Simulation summary

CaF2-type CoSi2, Co-site Mn (Mn(Co)), 1-in-8 replacement by DFT-PBE => lattice constant a 5.390 angstrom, avg. dopant–NN distance (8 neighbors) 2.361 angstrom, volumetric strain based on volume per atom 1.050 %
In2Ga6Se5S3 (space group P3m1) by PBE+D3(BJ) => lattice constant a 3.762 angstrom, cell length c 31.88 angstrom
W2CuAl5 (space group Cmmm), +1.6% biaxial strain in the (110) plane by DFT-PBE => lattice constant a 5.330 angstrom, lattice constant b 5.435 angstrom, cell length c 8.382 angstrom
calcite-type FeBO3 (space group R-3c), Ni substituting for Fe, 1 in 8 by DFT-PBE => lattice constant a 4.649 angstrom, cell length c 14.60 angstrom, avg. dopant–NN distance (6 neighbors) 2.057 angstrom, volumetric strain based on volume per atom -0.751 %
antifluorite Li2O by DFT-PBE => lattice constant a 4.626 angstrom, density 2.005 g/cm³, average nearest-neighbor distance 2.003 angstrom, mean bond length at the Li site for 4-fold coordination 2.003 angstrom [experiment: a = 4.619 Å (antifluorite), density 2010 kg/m³ (298 K, theoretical density)]
α-BiAsO4 by DFT-r2SCAN => lattice constant a 6.761 angstrom, lattice constant b 7.205 angstrom, cell length c 8.313 angstrom [experiment: b = 7.159 Å (on the paper's own axes)]
V3CrO8 (space group Cmmm), vanadium-site Ta (Ta(V)) (site 2 of 2), 1-in-6 replacement by DFT-PBEsol => lattice constant a 6.415 angstrom, lattice constant b 6.428 angstrom, cell length c 5.729 angstrom, avg. dopant–NN distance (6 neighbors) 1.971 angstrom, volumetric strain based on volume per atom 2.996 %
In2Ga3As4Sb (space group R3m), In-site Cd (Cd(In)) (next to 4 As), x_Cd = 25% by DFT-r2SCAN => lattice constant a 4.172 angstrom, cell length c 52.05 angstrom, avg. dopant–NN distance (4 neighbors) 2.641 angstrom, volumetric strain based on volume per atom -0.466 %
Zr6CoAl2 (space group P-62m) by DFT-PBEsol => lattice constant a 7.858 angstrom, cell length c 3.285 angstrom, density 6.240 g/cm³, average nearest-neighbor distance 2.752 angstrom, mean bond length at the Al site for 11-fold coordination 3.001 angstrom [experiment: a = 7.93, c = 3.31 Å (β1-K2UF6 type, X-ray powder diffraction), density 6.08 g/cm³ (β1-K2UF6 type, X-ray density, X-ray powder diffraction)]
InSb, Sb-site Se (Se(Sb)), 1-in-16 replacement by DFT-PBEsol => lattice constant a 6.517 angstrom, avg. dopant–NN distance (4 neighbors) 2.782 angstrom, volumetric strain based on volume per atom -0.147 %
AuTl2 (space group I4/mcm) by DFT-PBE => lattice constant a 7.482 angstrom, cell length c 5.725 angstrom [experiment: a = 7.26, c = 5.6 Å (diffraction)]
rock-salt SnSe (space group Fm-3m) by DFT-PBEsol => lattice constant a 5.947 angstrom [experiment: a = 5.99 Å (NaCl type, 298 K)]